Simulation summary

According to r2SCAN meta-GGA, fergusonite LuNbO4 in C2/c has a lattice constant a of 7.010 Å, a lattice constant b of 10.83 Å and a lattice constant c of 5.054 Å. Measurements on it find a = 6.981, b = 10.827, c = 5.041 Å (single crystal, single-crystal X-ray diffraction, on the paper's own axes).
At the HSE06 hybrid DFT level, FrCuO2(100) surface in Cmcm, No. 63 (8.2 Å slab) shows an ionization energy of 4.81 eV.
At the r2SCAN meta-GGA level, Ba6NiAu(10-10) surface in P-31c, No. 163 (13.3 Å slab) shows a surface energy of 0.37 J/m2.
At the HSE06 hybrid DFT level, ordered In0.4Al0.6Sb(100) surface in I-4m2, No. 119 (8.9 Å slab) shows a mean distance to the nearest neighbour of 2.696 Å, a distance between the film's outermost nuclei of 7.681 Å and a shortest distance between two atoms of 2.640 Å.
According to DFT (PBEsol), ScRuCoP2 in I-4m2 (remark: without LO-TO splitting) has a top optical phonon of 521 cm-1.
At the PET-MAD-S 1.6 (machine-learned potential) level, Mg4AgGa5(110) surface in P4/mmm, No. 123 (8.4 Å slab) shows a surface energy of 0.72 J/m2.
At the PET-OMAD-S (machine-learned potential) level, zinc at the gallium position (next to 1 As and 3 Sb) in In5Ga2As3Sb4 in Cm, No. 8 (sublattice concentration 1/6) shows a substitution energy of 0.44 eV.
According to PET-MAD-S 1.6 (machine-learned potential), La8AgSn2 in C2/m, No. 12 (remark: doubtful: it relaxed to a cell whose proportions differ from the given one's by over 8%) has a shear modulus (Hill average) of 13.49 GPa, a Young's modulus (Hill average) of 36.42 GPa, a Poisson's ratio (Hill average) of 0.349, a longitudinal speed of sound in a polycrystal of 2.901 km/s, a transverse speed of sound in a polycrystal of 1.395 km/s and an elastic Debye temperature of 147.5 K.
At the HSE06 hybrid DFT level, the (100) surface of CsTlCu2Cl4 in I222 (7.4 Å film) shows an ionization energy of 6.94 eV.
At the SOGGA level, copper at the nickel position (next to 4 B, 6 Co, 1 Fe and 4 Ni) in FeCo4Ni3B4 in Amm2, No. 38 (sublattice concentration 1/9) (remark: doubtful) shows a density of states within about 0.4 eV of the Fermi level of 0.872 states/eV per atom, a spin polarisation near the Fermi level of -16.76 %, a net spin moment of the cell of 10.42 μB and a largest spin moment on one atom of 1.942 μB.
At the HISS level, ordered Sc0.5In0.5N(010) surface in Pmc21, No. 26 (18.3 Å slab) (remark: doubtful: it includes the strain energy of another functional's geometry) shows a surface energy of 1.50 J/m2.
According to SevenNet-0 (machine-learned potential), ordered LiBa0.5Ca0.5P in C2/m, No. 12 has an elastic constant C44 of 19.06 GPa, a Poisson's ratio (Hill average) of 0.302, a longitudinal speed of sound in a polycrystal of 4.989 km/s, a transverse speed of sound in a polycrystal of 2.656 km/s and an elastic Debye temperature of 313.2 K.
According to r2SCAN meta-GGA, scandium at the lanthanum position (8-fold site) in monoclinic lanthanum oxyorthosilicate (sublattice concentration 1/8) has a computed widest gap near the Fermi level of 4.611 eV and a computed gap between filled and empty levels of 4.611 eV. Experiment gives La2SiO5 (P21/c) an optical gap of 4.94 eV (undoped, indirect-allowed Tauc plot, diffuse reflectance).
According to optB88-vdW, ordered Sn0.75Ge0.25Te0.625Se0.375 in Immm, No. 71 (remark: doubtful: it includes the strain energy of another functional's geometry) has an energy of mixing from Sn3GeTe4 and Sn3GeSe4 in the P4/mmm structure of 12.56 meV/atom.
According to DFT (PBEsol), a neutral iron vacancy in Cr2FeGaN in P4/mmm, No. 123 (30-atom cell, chemical potentials of the pure elements) (remark: doubtful) has a defect formation energy of 0.80 eV.
At the HSE06 hybrid DFT level, a neutral nitrogen vacancy (site 3 of 5) in Hf3Nb4C2N5 in Cm, No. 8 (42 atoms per supercell) shows a density of states within about 0.4 eV of the Fermi level of 0.269 states/eV per atom.
At the PBEsol+DMFT level, nickel at the silicon position in Ir2Si in Pnma, No. 62 (sublattice concentration 1/8) shows a largest lasting moment of a d shell in the paramagnet of 0.216 μB and a largest instantaneous moment of a d shell of 1.067 μB.
At the r2SCAN meta-GGA level, ordered GaP0.2As0.6Sb0.2(010) surface in Imm2, No. 44 (6.1 Å slab) shows an electron affinity of 4.76 eV.
According to PET-OMat-S (machine-learned potential), a neutral silver-on-scandium antisite defect (8-fold site) in Sc4PdAg3 in P4/mmm, No. 123 (32-atom cell, chemical potentials of the pure elements) has a defect formation energy of 0.57 eV.
According to HSE06 hybrid DFT, selenium at the tellurium position in Be2CuGaTe4 in I-42m, No. 121 (sublattice concentration 1/16) has a computed widest gap near the Fermi level of 1.696 eV and a computed gap between filled and empty levels of 1.696 eV.
According to rVV10, In6TeS2Se3 in P3m1, No. 156 has an energy of formation of -0.48 eV/atom.
At the DFT (PBEsol) level, a neutral Hg-on-Cu antisite in CuHgF5 in P-1 (28-atom cell, from the pure elements) shows a defect formation energy of 1.31 eV.
At the HSE06 hybrid DFT level, Sc2InN3(001) surface in P4/nmm, No. 129 (13.6 Å slab) shows an electron affinity of 3.42 eV.
At the TM level, tantalum at the manganese position in PtMn in P4/mmm, No. 123 (sublattice concentration 1/16) (remark: doubtful: it includes the strain energy of another functional's geometry) shows a substitution energy of -0.35 eV.